DFT results

We ran MACE-MPA-0 (machine-learned potential) on Sc2LaN3 (P-3m1) and found that its atomic volume is 13.6 Å³/atom.
When NaAgO (F-43m) is calculated with RPBE, the atomic volume is 16.3 Å³/atom. In experiments on NaAgO (I-4m2), the volume is 17.37 Å³/atom (diffraction).
When Sn4CuAu3 (P2/m) (under uniaxial strain of -1.5% in the [001] direction) is calculated with r2SCAN meta-GGA, the computed bandgap is 0.00 eV.
We ran HSE06 hybrid DFT on BaScGeH (P-6m2) (remark: doubtful: the gap is so narrow that the bands may be crossed or inverted) and found that its computed lowest direct bandgap is 0.706 eV.
When Cd5Hg2S6Te (R3m) is calculated with PBE+D3, the atomic volume is 27.0 Å³/atom.
When PdCo3 (P-3m1) (under uniaxial strain of -3% in the [0001] direction) is calculated with DFT (PBEsol), the atomic volume is 11.4 Å³/atom.
When ordered W0.75Mo0.25O3 (Pmm2) (under uniaxial strain of -3% in the [010] direction) is calculated with r2SCAN meta-GGA, the atomic volume is 13.9 Å³/atom.
We ran r2SCAN meta-GGA on CdZn2Al2O6 (R3m) and found that its electron effective mass m* is 0.38 m_0.
We ran DFT-LDA on Mg2AgCd (Fm-3m) (+2% uniaxial strain along [111]) and found that its atomic volume is 18.4 Å³/atom.
We ran r2SCAN meta-GGA on B6N5P (Cm) and found that its lattice constant a is 9.991 Å, its unit cell dimension b is 2.656 Å, its c is 6.421 Å, its D_calc is 3.367 g/cc, its nearest-neighbor distance averaged over all atoms is 1.598 Å and its lattice parameter β (conventional cell) is 106.2 °.
We ran DFT (PBEsol) on MoW2O9 (Cmmm) (under uniaxial strain of -2.25% in the [010] direction) and found that its lattice constant a is 7.447 Å, its unit cell dimension b is 12.51 Å, its c is 3.807 Å, its D_calc is 5.691 g/cc, its nearest-neighbor distance averaged over all atoms is 1.891 Å and its shortest W nearest-neighbour distance is 1.884 Å.
When a sheet of NbWTe4 is calculated with DFT (PBEsol) (remark: doubtful), the ΔE_f is -0.20 eV/atom.
We ran DFT-LDA on TaAu3S2Te2 (Cmm2) and found that its atomic volume is 26.4 Å³/atom.
We ran DFT (PBEsol) on NiTaGeSi (Pmn21) and found that its mean density of states in a window of roughly ±0.2 eV centred on E_F is 0.671 states/eV per atom.
We ran DFT (PBEsol) on CrFeNi2 (Pmmm) and found that its ΔE_f is 0.01 eV/atom.
We ran PBEsol+D3 on InCu2Ag (P4/mmm) (remark: doubtful: it includes the strain energy of another functional's geometry) and found that its ΔE_f is -0.01 eV/atom.
We ran DFT (PBE) on SnCuTi (P63mc) and found that its ΔE_f is -0.17 eV/atom.
When CoTl2AgF6 (C2/m) is calculated with PBE+U, the lattice constant a is 10.67 Å, the unit cell dimension b is 6.035 Å, the c is 6.035 Å and the lattice parameter β (conventional cell) is 124.2 °.
When BaPbSn2O6 (Pm) is calculated with DFT (PBEsol), the ΔE_f is -1.89 eV/atom.
We ran DFT-LDA on ordered Mg0.4Zn0.6O (Imm2) (+1% biaxial strain in (001), no Poisson relaxation) and found that its computed bandgap is 1.54 eV. Experiment gives Mg0.4Zn0.6O (alloy, wurtzite, P63mc) an optical gap of 4.35 eV (film, 298 K, approximate, excitonic absorption edge, barrier layers, optical transmittance).
When AlGa2P3 (Cmc21) (biaxially strained by +1.6% in the (100) plane) is calculated with DFT (PBEsol), the first-shell Ga bond distance (max.) is 2.394 Å and the strain perpendicular to the (100) plane is -0.883 %.
We ran DFT (PBEsol) on rhombohedral AlBiO3 and found that its lattice constant a is 5.374 Å, its c is 13.30 Å, its D_calc is 8.507 g/cc and its nearest-neighbor distance averaged over all atoms is 1.974 Å. As measured, it has a = 5.375, c = 13.391 Å (powder) and a density of 8.201 g/cm³ (perovskite, from unit-cell volume).
We ran DFT (PBE) on rock-salt calcium monosulfide (Fm-3m) and found that its atomic volume is 23.4 Å³/atom. Experimentally, it has a volume of 23.03 Å³/atom (diffraction).
We ran rev-vdW-DF2 on Ag8S (Immm) and found that its mean density of states in a window of roughly ±0.2 eV centred on E_F is 0.176 states/eV per atom.